Simulation summary

When LiNi3SiB [P6/mmm] is calculated with r2SCAN, the volumetric mass density is 5.42 g/cm^3, the cohesive energy per atom is 4.79 eV atom⁻¹ and the D(EF) is 0.297 per eV per atom.
We ran PBE on Y2Fe2Ni15 [R-3m] and found that its largest local moment is 2.71 μB, its magnetisation μ0M is 0.57 T, its Fermi-level spin polarization magnitude is 64 % and its energy of the lowest non-ferromagnetic order relative to the ferromagnetic state is 36 meV per magnetic atom.
We ran r2SCAN on ScCrF6 [R-3] and found that its formation energy is -3.68 eV atom⁻¹.
We ran a Pourbaix diagram (r²SCAN+U, with tabulated energies of ions and oxides) on MnGeO4 [P21/c] and found that its maximum fraction of atoms other than O and H dissolved or released as gas at pH 0 between 1.23 and 1.8 V is 100 %, its Pilling–Bedworth ratio for the O-containing solids formed at the material's least stable point from 1.23 to 1.8 V at pH 0 is 0.0 and its largest thermodynamic driving force for aqueous decomposition at pH 0 over the 1.23 to 1.8 V potential window is 0.12 eV atom⁻¹.
We ran r²SCAN+U on MnScAlO4 [R3m] and found that its volumetric mass density is 4.06 g/cm^3 and its energy above the convex hull of competing phases is 45 meV/atom.
When HgPt2I6 [P-1] (no spin) is calculated with r²SCAN+rVV10, the volumetric mass density is 7.12 g/cm^3 and the cohesive energy per atom is 2.57 eV atom⁻¹.
When SrIr2Ga2 [I4/mmm] is calculated with r2SCAN, the volumetric mass density is 10.52 g/cm^3, the energy above the convex hull of competing phases is 93 meV/atom, the cohesive energy per atom is 4.92 eV atom⁻¹ and the D(EF) is 0.37 per eV per atom.
We ran r2SCAN on layered Li2MnO3 [C2/m] and found that its volumetric mass density is 3.95 g/cm^3, its energy above the convex hull of competing phases is -83 meV/atom and its cohesive energy per atom is 4.74 eV atom⁻¹. As measured, Li2MnO3 (C2/m) has a density of 3.9 g/cm³ (monoclinic).